Formula & Symmetry & Case & Method & Remark & Result & experiment \\
\hline
ZrS & No. 129 & +1.5% biaxial strain in the (110) plane & vdW-DF3-opt2 & - & V/N 18.1 Å^3/atom & unstrained ZrS (P4/nmm): volume 19.88 Å³/atom (diffraction) \\
C12H12N2Te2 & No. 2 & +1.2% uniaxial strain along [001] & HSE06+D3(BJ) & doubtful & direction-averaged hole mass m_h (harmonic mean) 1.351 m_e & - \\
Ti2Co3NiSiGe3 & No. 1 & +1% uniaxial strain along [100] & r2SCAN meta-GGA & - & electronic DOS in a window of about ±0.2 eV centered on the Fermi energy 0.711 states/eV per atom; strain energy E_s 0.973 meV atom⁻¹; σ (uniaxial, tension positive) 2.120 GPa & - \\
Y2MnS4 & No. 227 & - & HSE06 hybrid DFT & - & maximum site-projected spin moment 4.295 μ_B & - \\
CaMg2La & Fm-3m & - & GW (G₀W₀@PBEsol) & - & theoretical electronic band gap 0.00 eV & - \\
MoSnSe4 & No. 44 & on the lattice of ZrSnSe4 & MS0 & - & net spin moment 0.33 μB/atom & - \\
Ag4Mg5Al & No. 123 & - & r2SCAN meta-GGA & - & V/N 18.2 Å^3/atom & - \\
H2V2O5 & No. 12 & -1.2% biaxial strain in the (001) plane & r2SCAN meta-GGA & - & V/N 9.1 Å^3/atom & - \\
TiGeO4 & I-4m2 & - & r2SCAN meta-GGA & - & formation enthalpy -2.56 eV per atom & - \\
Y2ScGaN4 & No. 65 & on the lattice of Y2ScInN4 & HSE06 hybrid DFT & - & theoretical E_g (direct) 1.668 eV & - \\
In6GaN2Sb5 & No. 160 & - & DFT-LDA & - & electronic DOS in a window of about ±0.4 eV centered on the Fermi energy 0.177 states/eV per atom & - \\
Sr2GeS3 & No. 15 & - & TASK & - & CBM effective mass 0.79 m_e & - \\
Al3B4N4P3 & No. 160 & - & MS-B86bl & - & theoretical electronic band gap 0.00 eV & - \\
BaAg2 & No. 74 & on the lattice of BaZn2 & WC & - & electronic DOS in a window of about ±0.4 eV centered on the Fermi energy 0.456 states/eV per atom & - \\
GaIn5As3Sb3 & No. 25 & +1.2% uniaxial strain along [100] & GGA-PBEsol & - & strain energy E_s 0.880 meV atom⁻¹; σ (uniaxial, tension positive) 0.787 GPa & - \\
BeCd5Te6 & No. 156 & - & HSE06 hybrid DFT & - & CBM effective mass 0.12 m_e & - \\
Pb4O2TeSe & Amm2 & - & GGA-PBEsol & - & V/N 25.4 Å^3/atom & - \\
Ti5Pt3 & P4/mmm & - & r2SCAN meta-GGA & - & density 10.77 g/cm^3; nearest-neighbor distance averaged over all atoms 2.730 Å; unit-cell parameter a 3.198 Å; cell length c 12.43 Å; ⟨d_NN⟩ (Pt site, 8-fold coordination) 2.732 Å & - \\
HfZrTiRuN4 & No. 10 & +4.5% biaxial strain in the (001) plane & r2SCAN meta-GGA & - & maximum distance from Ru to its first-shell neighbors 2.241 Å; strain perpendicular to the (001) plane -4.259 % & - \\
BaSnS3 & No. 63 & - & HLE17 & - & theoretical electronic band gap 0.29 eV & - \\
KrF2 & No. 136 & at 4 GPa & PBEsol+D3(BJ) & - & enthalpy difference with respect to the I4/mmm structure 39.63 meV atom⁻¹ & - \\
Cr4Zn2CAs & No. 164 & - & GGA-PBEsol & - & second-order elastic constant C13 126.2 GPa; second-order elastic constant C33 318.1 GPa; second-order elastic constant C44 96.03 GPa; maximum site-projected spin moment 0.306 μ_B; polycrystalline Poisson's ratio ν (Hill average) 0.273; polycrystalline P-wave velocity 6.341 km s⁻¹ & - \\
TlNaBi2Ti4O12 & No. 38 & - & LAK & doubtful: it includes the strain energy of another functional's geometry & formation enthalpy -2.60 eV per atom & - \\
ZnAsP & No. 160 & - & PET-OMAD-S (machine-learned potential) & - & formation enthalpy 0.14 eV per atom & - \\
Zr2TiPd2Ni2As4 & No. 6 & -3% biaxial strain in the (001) plane & GGA-PBEsol & - & reflectance R at λ = 589 nm 53.98 %; index of refraction n for 589 nm light 3.433; 589 nm extinction coefficient 3.192; index of refraction n for 193 nm light 1.925; 193 nm extinction coefficient 2.163 & - \\
Ca2SnBiO6 & R3 & - & MACE-MPA-0 (machine-learned potential) & - & V/N 14.4 Å^3/atom & - \\
CoAu7 & No. 139 & - & HSE06 hybrid DFT & - & formation enthalpy -0.02 eV per atom & - \\
PbCdSe2 & No. 186 & -4.5% uniaxial strain along [11-20], other dimensions held & GLLB-SC & - & direction-averaged hole mass m_h (harmonic mean) 1.086 m_e & - \\
HfMoSn2S8 & C2/m & -0.8% biaxial strain in the (001) plane & GGA-PBEsol & - & electronic DOS in a window of about ±0.4 eV centered on the Fermi energy 0.442 states/eV per atom; strain energy E_s 0.881 meV atom⁻¹; average of the two in-plane principal stresses (tension taken as positive) -0.726 GPa & - \\
Sr2TeSeV4O16 & No. 12 & at 1.5 GPa & r2SCAN meta-GGA & doubtful & direction-averaged hole mass m_h (harmonic mean) 2.208 m_e & - \\
MgHg3S2Se2 & No. 160 & on the lattice of MgCd3S2Se2 & GGA-PBEsol & - & nearest-neighbor distance averaged over all atoms 2.546 Å; ⟨d_NN⟩ (Hg site, 4-fold coordination) 2.587 Å & - \\
MgSc4Ir2 & No. 166 & - & GGA-PBEsol & - & lowest optical phonon frequency at Γ (imaginary shown as negative) 78.81 cm^-1 & - \\